Computed values

r2SCAN gives Ag2PdO2 (space group Immm) a volume of 13.7 Å³/atom. When it is measured, the volume is 13.56 Å³/atom (diffraction).

r2SCAN gives Sr4Pd3Ge (space group #25) a volume of 28.4 Å³/atom.

rev-vdW-DF2 gives tin ditelluride (SnTe2) (space group #164) a volume of 31.3 Å³/atom.

r2SCAN+rVV10 predicts that half-Heusler HfIrBi (space group #216) has a volume of 21.8 Å³/atom.